How well do first-principles methods describe tysonite LaF3 (P-3c1)?

C44. Calculations give 32.3 GPa with r²SCAN. Measurements give 34 GPa (Brillouin scattering).

Lattice constant c. Calculations give 7.354 Å with HSE06. Measurements give 7.35 Å (tysonite) and 7.354 Å (tysonite, single crystal).

C13. Calculations give 63.2 GPa with r²SCAN. Experiment gives 59 GPa (Brillouin scattering).

Bulk modulus. Calculations give 113 GPa with r²SCAN. Experiment gives 100 GPa.

Formation energy. Calculations give -4.508 eV/atom with r²SCAN and -4.559 eV/atom with r²SCAN+rVV10. Experiment gives -405 kcal/mol, or -4.39 eV/atom (formation enthalpy, 298 K), -1699.5 kJ/mol, or -4.4036 eV/atom (formation enthalpy, 298 K), -1700 kJ/mol, or -4.404 eV/atom (formation enthalpy, 298.15 K, fluorine bomb calorimetry) and -421 kcal/mol, or -4.56 eV/atom (formation enthalpy, 298 K).

Static dielectric constant. Calculations give 14.9 with r²SCAN. Measurements give 13 (hexagonal).

Lattice thermal conductivity at 300 K. Calculations give 1.5 W/(m K) with r²SCAN. Measurements give 5.4 W/(m K) (thermal conductivity, hexagonal, 250 K), 0.051 W/(cm K), or 5.1 W/(m K) (thermal conductivity, tysonite, single crystal) and 0.0512 W/(cm K), or 5.12 W/(m K) (thermal conductivity, single crystal, 297.2 K).

Volume. Calculations give 13.51 Å³/atom with r²SCAN+rVV10 and 13.69 Å³/atom with r²SCAN. Experiment gives 13.80 Å³/atom (diffraction) and 13.74 Å³/atom (diffraction).

Cohesive energy. Calculations give 6.28 eV/atom with r²SCAN+rVV10 and 6.15 eV/atom with r²SCAN. Measurements give 6.13 eV per atom (heats of formation).

C11. Calculations give 180 GPa with r²SCAN. In the lab it is 180 GPa (single crystal, 298 K).